2H-tungsten(IV) sulfide (space group P63/mmc, hexagonal), neutral Cu interstitial defect, calculated in a cell of 24 atoms
functional: DFT (r2SCAN)
theoretical max. energy gap near E_F: 0.812 eV
theoretical energy gap between occupied and unoccupied states: 0.000 eV
measured: WS2 (P63/mmc): band gap 1.3 eV (single crystal, p-type)

In3GaSe4 (space group P21/m, monoclinic), atomically thin sheet, 1 ML
functional: PBEsol+D3
remark: doubtful
ionization potential (IP): 6.04 eV

InVP2Br2 (space group P-6m2, hexagonal), Si replacing P, 12.5% Si doping
functional: PBE+D3(BJ)
a-axis length: 3.671 Å
c-axis length: 11.73 Å
average distance from the dopant site to its 4 nearest neighbors: 2.459 Å
relative change in volume per atom: -0.070 %

BaSrBi3Sb3 (space group P-4m2, tetragonal)
functional: DFT-PBE
remark: doubtful: the cell and its end members may not have kept one structure
BaSrBi6–BaSrSb6 mixing energy (P4/mmm endmembers as reference): -1.385 meV atom⁻¹

TaNbRu5Co (space group Immm, orthorhombic), Mn replacing Nb, 1/4 substitution
functional: DFT-PBE
a-axis length: 5.440 Å
lattice parameter b: 5.448 Å
c-axis length: 7.675 Å
average distance from the dopant site to its 12 nearest neighbors: 2.642 Å
relative change in volume per atom: -1.116 %

fcc calcium metal, (110)-oriented surface, 9.6 Å slab
functional: PET-OMAD-S (machine-learned potential)
surface energy: 0.50 J/m^2

tetragonal tungsten silicide (space group I4/mmm, tetragonal), Sn replacing Si, doped with 5.56% tin and biaxially strained by +2% in the (001) plane
functional: DFT-PBEsol
DOS near E_F (about ±0.4 eV): 0.137 states/eV per atom

NbWS4 (space group P-6m2, hexagonal), vanadium replacing Nb, 1/4 substitution
functional: optB88-vdW
DOS near E_F (about ±0.4 eV): 0.361 states/eV per atom
spin polarization near E_F: -5.05 %
net spin magnetic moment per cell: 1.188 μB
maximum local spin moment: 0.535 μB

LuAl3 (space group P63/mmc, hexagonal), (10-10)-oriented surface, 10.5 Å slab
functional: r²SCAN+D4
work function Φ: 3.54 eV

niobium(III) nitride (space group Amm2, orthorhombic), neutral vacant N site, -0.75% biaxial strain in the (11-20) plane, 32-atom supercell
functional: DFT-PBE
DOS near E_F (about ±0.4 eV): 0.250 states/eV per atom

ZnSnN2 (space group R3m), neutral H interstitial, 28-atom cell
functional: DFT (r2SCAN)
largest displacement of a host atom: 0.645 Å

Ruddlesden-Popper barium orthoplumbate
functional: DFT-PBE
a-axis length: 4.378 Å
c-axis length: 13.38 Å
ρ_calc: 7.070 g/cm³
avg. NN distance r_NN: 2.297 Å
average distance between Ba and its 9 nearest neighbours: 2.964 Å
measured: a = 4.296, c = 13.3 Å (K2NiF4 type), density 7.34 g/cm³ (tetragonal)

Zr3Ta2C5 (space group R-3m), (100) surface, 11.2 Å film
functional: DFT-PBE
DOS near E_F (about ±0.2 eV): 0.471 states/eV per atom

orthorhombic ferrous disulfide, Bi replacing S, doped at 1 in 16, biaxially strained by +2% in the (001) plane
functional: RPBE
remark: doubtful: the moment doesn't fit the electron count, so bands are partly filled on this k-mesh
theoretical energy gap between occupied and unoccupied states: 0.000 eV

palladium monosilicide, (100) slab, thickness: approx. 11 Å
functional: DFT-PBE
DOS near E_F (about ±0.2 eV): 0.409 states/eV per atom

Ga4Te2SeS (space group P3m1), neutral Ga-on-Te antisite (site 1 of 2), 32-atom cell, from the pure elements
functional: r²SCAN+D3(BJ)
remark: doubtful: it includes the strain energy of another functional's geometry
E_form: 2.68 eV

rock-salt SrO (space group Fm-3m)
functional: SevenNet-0+D3(BJ) (machine-learned potential)
ΔE_f: -2.90 eV per atom
measured: formation enthalpy -592 kJ/mol (NaCl type, 298 K)

SnSb2S2Te2 (space group R-3m)
functional: DFT (r2SCAN)
DOS near E_F (about ±0.2 eV): 0.142 states/eV per atom

beta-GaSe (space group P63/mmc), sheet, 2 layers
functional: PBEsol+D3(BJ)
ionization potential (IP): 5.45 eV
measured: GaSe (phase not stated): ionisation energy 5.4 eV

Zn2AsBr (space group R3m, rhombohedral), (11-20)-oriented surface, 8.1 Å slab
functional: WC
CBM depth below vacuum: 4.04 eV

ZrTiS2Se2 (space group P3m1)
functional: PBE+D3(BJ)
a-axis length: 3.563 Å
c-axis length: 11.59 Å

3R-silver aluminium oxide
functional: HSEsol
theoretical electronic band gap: 2.87 eV
measured: band gap 3.2 eV (3-layer polytype, powder, diffuse reflectance)

ZrSnS4 (space group P2/m, monoclinic), atomically thin sheet, 2 ML
functional: DFT (LDA)
CBM depth below vacuum: 6.61 eV

TaW2Mo (space group Cmm2), (010) surface, 11.3 Å film
functional: DFT (r2SCAN)
work function Φ: 4.77 eV